DFT results

[r²SCAN with independent particles and HSE06's gap, at 589 nm] smirnite (Bi2O2(TeO3)), gap: HSE06, wavelength: 589, thickness: 500: refractive index at 589 nm, if that lies below the direct gap = 2.289, birefringence at 589 nm, if that lies below the direct gap = 0.061
[r²SCAN+rVV10] BiSb3S6 (P21/m), (10-3) surface: surface energy = 0.3 J/m2
[r²SCAN, quasi-harmonic to first order] antiperovskite Y3SnC: mean linear thermal expansion at 300 K by r2SCAN = 8.81 10⁻⁶/K, mean linear thermal expansion from 300 to 1000 K by r2SCAN = 9.5 10⁻⁶/K, mean Grüneisen parameter at 300 K by r2SCAN = 1.38, thermal pressure coefficient at 300 K by r2SCAN = 2.26 MPa/K
[r²SCAN+rVV10] Nb5Se2 (I4/mmm, #139): shear modulus = 29 GPa, Young's modulus = 78 GPa
[r²SCAN+rVV10] (001) ZrInAl surface (I41/amd, #141): surface energy = 1.2 J/m2
[Boltzmann equation in the hybrid HSE06, with Si's mass set to 72.6] ZnSiAsP (I212121, #24), temperature: 300, mass of: Si, mass: 72.6: mean lattice thermal conductivity at 300 K by the Boltzmann equation in HSE06, with one element's mass changed = 22.29 W/(m K), lattice thermal conductivity in its best direction at 300 K by the Boltzmann equation in HSE06, with one element's mass changed = 22.67 W/(m K), lattice thermal conductivity in its worst direction at 300 K by the Boltzmann equation in HSE06, with one element's mass changed = 21.90 W/(m K), ratio of the best direction's lattice thermal conductivity to the worst's at 300 K by the Boltzmann equation in HSE06, with one element's mass changed = 1.04, mean lattice thermal conductivity with one isotope of each element at 300 K by the Boltzmann equation in HSE06, with one element's mass changed = 22.94 W/(m K), mean width of the phonons, as a share of their frequency, at 300 K by the Boltzmann equation in HSE06, with one element's mass changed = 0.80 %
[DFT-r2SCAN] (101) double perovskite NiMnSc2O6 surface: surface energy = 1.7 J/m2
[DFT-r2SCAN] cadmium thiogallate (CdGa2S4): lattice thermal conductivity in its best direction at 300 K by the Boltzmann equation in r2SCAN = 7.27 W/(m K)
[DFT-r2SCAN] BaPd2Bi (Pmmn): net moment = 0.0 μB/atom
[DFT-PBEsol] Ti3GaO (Pm-3m, #221): energy of formation = -1.3 eV/atom
[DFT-r2SCAN] (010) In3AlN4 surface (Cm, #8): surface energy = 1.5 J/m2
[r²SCAN+rVV10] La4HgTe3 (Pm-3m, #221): net moment = 0.0 μB/atom
[DFT-HSE06] rubidium hydrogen selenate (P212121, #19): calculated least direct gap = 6.06 eV
[Boltzmann equation in the hybrid HSE06] BaCu2GeS4 (P3121, #152): share of the lattice thermal conductivity that is tunnelling between modes at 300 K by the Boltzmann equation in HSE06 = 12.04 %, ratio of the best direction's lattice thermal conductivity to the worst's at 300 K by the Boltzmann equation in HSE06 = 1.08, lattice thermal conductivity in its worst direction at 300 K by the Boltzmann equation in HSE06 = 1.46 W/(m K), mean width of the phonons, as a share of their frequency, at 300 K by the Boltzmann equation in HSE06 = 5.13 %, mean lattice thermal conductivity in HSE06 at 300 K = 1.55 W/(m K)
[DD-r²SCANH with spin-orbit coupling] digallium tritelluride (Cc, #9): excess of the least direct gap over the band gap by DD-r2SCANH = 0.21 eV
[DFT-HSE06] Cu2MgSiSeS3 (Cm, #8): calculated band gap = 2.7 eV
[Boltzmann equation in r²SCAN+rVV10] Mg2CdTeS2 (Cmc21): share of the lattice thermal conductivity that is tunnelling between modes at 300 K by the Boltzmann equation in r2SCAN = 2.15 %, ratio of the best direction's lattice thermal conductivity to the worst's at 300 K by the Boltzmann equation in r2SCAN = 1.28, lattice thermal conductivity in its worst direction at 300 K by the Boltzmann equation in r2SCAN = 5.18 W/(m K), mean width of the phonons, as a share of their frequency, at 300 K by the Boltzmann equation in r2SCAN = 1.34 %, mean lattice thermal conductivity in r2SCAN with dispersion forces at 300 K = 5.71 W/(m K)
[DFT-r2SCAN] MnRhSi (Pnma, #62): energy of formation = -0.7 eV/atom
[strained cells' stresses (r²SCAN+U)] AlWO4 (C2/m, #12): longitudinal modulus, as AMSET was given it = 469 GPa
[DFT-r2SCAN] HgP (Pa-3, #205): shear modulus = 16 GPa, Young's modulus = 44 GPa
[DFT-r2SCAN] Zr3Al2O (P4132, #213): bulk modulus = 144 GPa
[r²SCAN+DMFT at 600 K with a fixed double counting, paramagnetic, with an assumed rate for phonons] V7Ir (Im-3m) (remark: with mostly assumed scattering): resistivity at 600 K by DMFT = 23 μΩ cm, Seebeck coefficient at 600 K by DMFT = -11.1 μV/K
[Boltzmann equation in r²SCAN] Mg2Ge3O8 (C2/m, #12): share of the lattice thermal conductivity that is tunnelling between modes at 300 K by the Boltzmann equation in r2SCAN = 2.52 %, ratio of the best direction's lattice thermal conductivity to the worst's at 300 K by the Boltzmann equation in r2SCAN = 1.72, lattice thermal conductivity in its worst direction at 300 K by the Boltzmann equation in r2SCAN = 14.27 W/(m K), mean width of the phonons, as a share of their frequency, at 300 K by the Boltzmann equation in r2SCAN = 1.39 %, mean lattice thermal conductivity at 300 K by the Boltzmann equation in r2SCAN = 19.14 W/(m K)
[DFT-r2SCAN] Tl2Cu2HfS4 (C2/m, #12): bulk modulus = 49 GPa
[r²SCAN+rVV10] B6As (R-3m): bulk modulus = 193 GPa; vs observed: bulk modulus = 150 GPa (powder, 300 K, synchrotron X-ray diffraction in a diamond anvil cell)
[r²SCAN+rVV10] (01-12) Ho2FeAl3 surface (R-3m, #166): work function = 3.6 eV
[DFT-r2SCAN] Ti3C2 (R-3m, #166): energy of formation = -0.8 eV/atom
[DFT-HSE06] HgCdS2 (Pna21): net moment = 0.0 μB/atom
[DFT-r2SCAN] (12-38) Fe7Co surface (R-3m, #166): work function = 4.1 eV
[linear response in r²SCAN] Y3InN2 (P63/mmc, #194): electron-phonon coupling λ = 0.55
[DFT-HSE06] CaTe (F-43m), temperature: 300: lattice thermal conductivity in its best direction at 300 K by the Boltzmann equation in HSE06 = 4.40 W/(m K), mean lattice thermal conductivity with one isotope of each element at 300 K by the Boltzmann equation in HSE06 = 4.47 W/(m K), share of the heat-carrying phonons' scattering that is by four-phonon collisions at 300 K by the Boltzmann equation in HSE06 = 19.1 %, free path beyond which half of the heat is carried at 300 K by the Boltzmann equation in HSE06 = 28.8 nm, lattice thermal conductivity along a at 300 K by the Boltzmann equation in HSE06 = 4.40 W/(m K), lattice thermal conductivity along b at 300 K by the Boltzmann equation in HSE06 = 4.40 W/(m K)
[Boltzmann equation in r²SCAN+rVV10] In4S3 (Pnnm, #58): share of the lattice thermal conductivity that is tunnelling between modes at 300 K by the Boltzmann equation in r2SCAN = 19.00 %, ratio of the best direction's lattice thermal conductivity to the worst's at 300 K by the Boltzmann equation in r2SCAN = 2.27, lattice thermal conductivity in its worst direction at 300 K by the Boltzmann equation in r2SCAN = 0.54 W/(m K), mean width of the phonons, as a share of their frequency, at 300 K by the Boltzmann equation in r2SCAN = 4.30 %, mean lattice thermal conductivity at 300 K by the Boltzmann equation in r2SCAN = 0.81 W/(m K)